Computed values

We ran HSE06 hybrid DFT on h-TiAl2 (+2.25% biaxial strain in the (100) plane) and found that its calculated band gap is 0.00 eV.

When Cr4N (#221) is calculated with r2SCAN meta-GGA, the lowest Γ-point phonon frequency excluding acoustic modes (imaginary reported as negative) is -91.95 cm-1.

We ran MACE-MPA-0+D3(BJ) (machine-learned potential) on CuAlF6 (#147) (-2.4% biaxial strain in the (0001) plane) and found that its volume is 11.1 Å³ per atom.

When In3S4 (#227) (+1% uniaxial strain along [001], other dimensions held) is calculated with BLYP, the N(E) within ~0.4 eV of E_F is 0.339 states/eV per atom.

When Hf6AlGaN2 (#38) is calculated with r2SCAN meta-GGA, the longest Hf bond length in the first coordination shell is 2.263 Å.

When Bi2Si3O9 (P63/m) is calculated with HSE06 hybrid DFT, the calculated band gap is 5.04 eV.

When CoPd2PtS6 (R-3) is calculated with MACE-MPA-0 (machine-learned potential), the polycrystalline shear modulus in the Voigt-Reuss-Hill approximation is 12.89 GPa, the Hill-averaged Young's modulus is 36.70 GPa, the stiffness matrix element C11 is 135.7 GPa, the stiffness matrix element C12 is 78.29 GPa, the stiffness matrix element C13 is 58.22 GPa and the stiffness matrix element C33 is 89.02 GPa.

When CF4 phase II (+1% biaxial strain in the (001) plane) is calculated with HSE06+D3, the longest C bond length in the first coordination shell is 1.326 Å and the strain perpendicular to the (001) plane is -0.627 %.

When Pt2Pd2Co5 (#12) is calculated with PBEsol+DMFT, the largest long-lived d-shell local moment in the paramagnetic state is 1.322 μB, the largest equal-time local magnetic moment of any d shell is 1.804 μB and the effective mass enhancement is 3.057.

When MgIn2Se4 (#111) is calculated with HSE06 hybrid DFT, the electron band mass is 0.17 mₑ.

Experimentally, SrRuO3 (Pnma) has a shear modulus of 60.1 GPa (sound velocities), a Young's modulus of 161 GPa (sound velocities), a Poisson's ratio of 0.343 (polycrystal, 97% dense, ultrasonic pulse-echo) and a longitudinal speed of sound of 6.312 km/s (polycrystal, 295 K, experimental column of Table IV). We ran HSEsol on SrRuO3 (#11) and found that its calculated E_g^dir is 1.530 eV, its hole effective mass (harmonic mean over directions) is 0.950 mₑ, its polycrystalline shear modulus in the Voigt-Reuss-Hill approximation is 79.83 GPa, its Hill-averaged Young's modulus is 204.2 GPa, its Poisson's ratio ν_H in the Hill approximation is 0.279 and its polycrystalline longitudinal sound velocity is 6.320 km/s.

We ran v2-sregTM on Ba2PdNiSb2 (P-6m2) (+2.4% biaxial strain in the (0001) plane, other dimensions held) and found that its net magnetic moment μ is 0.08 μ_B/atom.

We ran r2SCAN meta-GGA on BaMg6Ag4 (P-6m2) and found that its a-axis length is 7.913 Å, its lattice parameter c is 4.604 Å, its density ρ is 4.753 g/cc, its mean NN distance is 2.875 Å, its shortest Ag–neighbor distance in the first coordination shell is 2.737 Å and its longest Ag bond length in the first coordination shell is 2.958 Å.

When BeCaO2 (I-42d) (+1% biaxial strain in the (001) plane) is calculated with HSE06 hybrid DFT, the strong-absorption onset (α = 10 μm⁻¹) is 7.415 eV, the reflectance at 589 nm is 7.859 %, the 589 nm refractive index is 1.779, the k at 589 nm is 0.000, the 193 nm refractive index is 2.075 and the k at 193 nm is 0.000.

We ran mTASK on Cd5HgS3Te3 (#8) and found that its hole effective mass (harmonic mean over directions) is 0.341 mₑ.

We ran HSE06 hybrid DFT on SrMgO4 (#5) and found that its strong-absorption onset (α = 10 μm⁻¹) is 5.661 eV, its reflectance at 589 nm is 6.634 %, its 589 nm refractive index is 1.694, its k at 589 nm is 0.000, its 193 nm refractive index is 1.930 and its k at 193 nm is 0.203.

When NbSn2Se2S4 (#12) (+1.5% biaxial strain in the (001) plane) is calculated with TM, the N(E) within ~0.2 eV of E_F is 0.274 states/eV per atom.

Experiment gives unstrained Au9In4 (Al4Cu9 type, P-43m) a density of 15.6 g/cm³. We ran r2SCAN meta-GGA on γ-Au9In4 (+3% biaxial strain in the (001) plane) and found that its density ρ is 14.75 g/cc and its strain perpendicular to the (001) plane is -3.610 %.

When PtPdSe3S (#1) is calculated with PBEsol+DMFT, the largest long-lived d-shell local moment in the paramagnetic state is 0.011 μB and the largest equal-time local magnetic moment of any d shell is 0.988 μB.

We ran HSE06 hybrid DFT on Rb4HfS4 (#121) (at 1 GPa) and found that its calculated band gap is 3.40 eV.

When Cu3TeF8 (#21) is calculated with DFT-LDA (remark: doubtful: the smearing may have much effect on the result), the net magnetic moment μ is 0.07 μ_B/atom.

When BaTiS3 (P4mm) is calculated with SOGGA (remark: doubtful), the heat of formation is -1.69 eV/atom.

We ran sX-LDA on ScAgSe2 (#156) and found that its calculated E_g^dir is 2.304 eV.

When Hf3VO8 (P-4m2) is calculated with TPSS (remark: doubtful: it includes the strain energy of another functional's geometry), the heat of formation is -3.18 eV/atom.